DFT results

With HSE06@PBE, we obtain for orthorhombic silicon dioxide (Pna2_1, orthorhombic) (+2.4% [010] uniaxial strain) a theoretical lowest direct band-gap energy E_dir of 7.471 eV. Experimentally, unstrained SiO2 (P42/mnm) has an optical gap of 8.75 eV (single crystal, 290 K, optical absorption threshold).

Calculations on rhombohedral ordered In1.5Al0.5O3 (R32, rhombohedral) with HSE06@PBE yield a theoretical lowest direct band-gap energy E_dir of 3.382 eV.

With HSE06@PBE, we obtain for tetragonal hafnium diselenide (P4_2/nmc, tetragonal) a theoretical lowest direct band-gap energy E_dir of 1.065 eV. In experiments on HfSe2 (1T, P-3m1), the smallest direct gap is 2.02 eV (reflectivity).

Calculations on GaAlN2O8 (C2) with GW (G₀W₀@PBE) yield a theoretical lowest direct band-gap energy E_dir of 7.018 eV.

With HSEsol, we obtain for trigonal ordered Ga0.75Al0.25As (P3m1, trigonal) (+1.5% [0001] uniaxial strain) a theoretical lowest direct band-gap energy E_dir of 1.291 eV. When Ga0.75Al0.25As (alloy, F-43m) is measured, the band gap is 1.81 eV (film, 300 K, direct, reflectivity).

Calculations on 2H delafossite copper indium oxide with HSE06 yield a theoretical lowest direct band-gap energy E_dir of 2.633 eV.

With HSE06, we obtain for tetragonal ordered Sc0.5In0.5N (P4/mmm, tetragonal) (-1.5% [100] uniaxial strain) a theoretical lowest direct band-gap energy E_dir of 2.085 eV.

With HSE06@PBE, we obtain for orthorhombic ordered Sn0.5Ge0.5Se (Cmc2_1, orthorhombic) (remark: doubtful: the step to a band edge, which was taken from another method's bands, may not hold here) a theoretical lowest direct band-gap energy E_dir of 0.420 eV.